First-principles data

formula, space group, case, measured, method, remark, result
Ge1 Si3 Ta1 Ti3, Pm, -, -, PW91, -, density of states within about 0.2 eV of the Fermi level 0.481 states/eV per atom
SiGe, P63/mmc, -, -, GFN1-xTB (tight binding), -, volume 19 Å³ per atom
O2 Ti1, P3_121, uniaxial strain ∥ [11-20]: +1%, "unstrained O2 Ti1 (anatase, I41/amd): electron mass 1 m_e (approximate)", PBE, -, electron effective mass 1.19 electron masses
Pt, Fm-3m, -, "shear modulus 60.9 GPa (fcc), Young's modulus 170 GPa (polycrystal, wire), C11 347 GPa (fcc), C12 245.8 GPa (single crystal, 300 K, inelastic X-ray scattering)", PBE, -, density of states within about 0.2 eV of the Fermi level 1.890 states/eV per atom; mean Fermi velocity 4.107 10⁵ m/s; shear modulus (Hill average) 58.94 GPa; Young's modulus (Hill average) 164.0 GPa; elastic constant C11 311.9 GPa; elastic constant C12 220.4 GPa
Tl2HI, P4/mmm, at 1 GPa, -, PBEsol, -, density of states within about 0.2 eV of the Fermi level 0.092 states/eV per atom
SrHfO3, P4mm, -, -, CHGNet 0.3.0 (machine-learned potential), doubtful, lowest optical phonon at the zone centre (negative if imaginary) 24.54 cm⁻¹
HfWTi2O8, C222, "+3% biaxial strain in the (001) plane, other dimensions held", -, revPBE, -, computed band gap 0.0 eV
C2 Nb1 Ti1, R-3m, -, -, PBE, -, density of states within about 0.2 eV of the Fermi level 0.314 states/eV per atom; mean Fermi velocity 6.231 10⁵ m/s
Nb2 O8 Ta1 V1, P2/m, -1.5% biaxial strain parallel to (100), -, r²SCAN, -, density of states within about 0.4 eV of the Fermi level 0.348 states/eV per atom; spin polarisation near the Fermi level 34.26 %; largest spin moment on one atom 1.979 μB
Al1 Cr2 O6 V1, R3, -, -, r²SCAN+rVV10, not the ground state, magnetic moment 0.8 μB per atom
C3 Ge5, P-43m, -, -, GFN1-xTB (tight binding), -, Vickers hardness (empirical estimate) 10.14 GPa; longitudinal speed of sound in a polycrystal 6.231 km/s; transverse speed of sound in a polycrystal 3.522 km/s; elastic Debye temperature 469.7 K
Ge1 S1, R3m, -, -, LDA, -, elastic constant C33 67.97 GPa; elastic constant C44 59.73 GPa; Poisson's ratio (Hill average) 0.211; longitudinal speed of sound in a polycrystal 5.009 km/s; transverse speed of sound in a polycrystal 3.030 km/s; elastic Debye temperature 374.2 K
SnSi5C6, Cm, "+2.4% biaxial strain in the (001) plane, other dimensions held", -, PBE, doubtful, electron effective mass 0.29 electron masses
Ru2 Ta1 Ti1, P4/mmm, -, -, PBEsol, -, density of states within about 0.2 eV of the Fermi level 0.822 states/eV per atom; mean Fermi velocity 3.115 10⁵ m/s
Ba1 Mg4 Si3, P4/mmm, -, "volume 22.90 Å³/atom (293 K, diffraction)", SevenNet-l3i5 (machine-learned potential), -, volume 23 Å³ per atom
Mn2NiSn, Ama2, -, -, PBEsol, -, computed band gap 0.0 eV
Sc2HfGeO7, Cmc21, -, -, mBJ, -, computed smallest direct gap 3.004 eV
O3-NiO2, -, -, -, PBE+D3(BJ), -, electron effective mass 1.02 electron masses
O6 Pb2 Ta1 Y1, Amm2, uniaxial strain ∥ [010]: +1.5%, -, PW91, -, electron effective mass 0.44 electron masses
Li2 O6 Ti1 W1, R3, -, -, MS2, doubtful, electron effective mass 2.96 electron masses
Al3 Ir1 Nb1 Ru4 Ti1, Amm2, -, -, PBEsol, -, density of states within about 0.2 eV of the Fermi level 0.390 states/eV per atom
Ca2 Hf1 O6 Sn1, C2/m, -, -, SevenNet-0+D3(BJ) (machine-learned potential), -, shear modulus (Hill average) 75.85 GPa; Young's modulus (Hill average) 195.8 GPa; Poisson's ratio (Hill average) 0.290; longitudinal speed of sound in a polycrystal 6.461 km/s; transverse speed of sound in a polycrystal 3.511 km/s; elastic Debye temperature 498.8 K
Al1 Ga1 In1 Sb3, Imm2, -, -, PW91, -, formation energy -0.2 eV per atom
Ge1 O4 W1, Pnna, +0.5% biaxial strain parallel to (010), -, PBE, -, volume 14 Å³ per atom
Mn1 Te2, Pa-3, -, "ordered moment 4.28 μB (for Mn, at 4 K)", LAK, -, largest spin moment on one atom 4.471 μB
ScLuO3, P-3m1, -, -, optB88-vdW, -, computed smallest direct gap 3.894 eV
CaLa2Se4, I-42d, -, -, PET-MAD-S 1.6 (machine-learned potential), -, formation energy -2.3 eV per atom
Co1 Cu1 Ti2, P4/mmm, -, -, revPBE, -, density of states within about 0.2 eV of the Fermi level 1.141 states/eV per atom; mean Fermi velocity 2.714 10⁵ m/s
Sn1 Te4 Ti1, P3m1, 1.5 GPa, -, PBE+D3(BJ), -, volume 27 Å³ per atom
Lu1 Nb1 O4, P-4m2, 16 GPa, -, r²SCAN, doubtful, hole mass (harmonic mean over directions) 1.440 m_e
ordered Ge0.25Si0.75C, P3m1, -0.75% biaxial strain parallel to (0001), -, HSE06@PBE, -, computed smallest direct gap 4.385 eV
Li8 O6 Zr1, R-3, shear strain of +1.8% between the [11-20] and [1-100] directions, -, PBEsol, -, mean distance to the nearest neighbour 1.926 Å; shortest distance from Li to its first shell of neighbours 1.868 Å; longest distance from Li to its first shell of neighbours 2.638 Å